Calculated properties

PBEsol gives AgZn5Ga4 (R-3m) a bulk modulus of 78 GPa. BLYP predicts that LaCrH6 (R-3m) (remark: doubtful: it relaxed to a cell whose proportions differ from the given one's by over 8%) has a theoretical band gap of 1.4 eV. HSE06 gives hexagonal SrAuBi (P-6m2) a volume of 31 Å³/atom. When SrAuBi (P63/mmc) is measured, the volume is 28.80 Å³/atom (diffraction). r2SCAN gives orthorhombic WP a density of states within about 0.2 eV of the Fermi level of 0.367 states/eV per atom. r2SCAN+D3(BJ)-ATM gives trigonal RhSn<sub>4</sub> (P3<sub>1</sub>21) a density of states within about 0.4 eV of the Fermi level of 0.285 states/eV per atom. TASK gives a free-standing 2D crystal of ordered WSSe<sub>0.5</sub>Te<sub>0.5</sub> (remark: doubtful) an ionization energy of 5.5 eV. r2SCAN+rVV10 predicts that hexagonal VTe<sub>2</sub> (P6<sub>3</sub>mc) has a volume of 26 Å³/atom. In experiments on VTe2 (C2/m), the volume is 24.47 Å³/atom (diffraction). PBEsol gives monoclinic Ni<sub>5</sub>CoCu<sub>4</sub>Bi<sub>2</sub> (Cm) a density of states within about 0.4 eV of the Fermi level of 0.860 states/eV per atom, a spin polarisation near the Fermi level of -35.21 % and a largest spin moment on one atom of 1.655 μB. PBEsol predicts that Ni12AlBi3 (P4/mmm) has a formation energy of 0.0 eV/atom. SevenNet-0 (machine-learned potential) gives rhombohedral Ru<sub>3</sub>AlCo<sub>3</sub> (R3m) (under uniaxial strain of -3.6% in the [0001] direction, other dimensions fixed) (remark: not the ground state) an energy relative to the unstrained cell of 16.37 meV/atom and a uniaxial stress, positive in tension of -11.89 GPa. SevenNet-l3i5 (machine-learned potential) gives tetragonal Ta<sub>3</sub>TiO<sub>8</sub> (I-42m) a lowest optical phonon at the zone centre (negative if imaginary) of -125.3 cm⁻¹. TASK predicts that MgCd2SSe2 (Cm) has a mean electron effective mass of 0.23 m_e.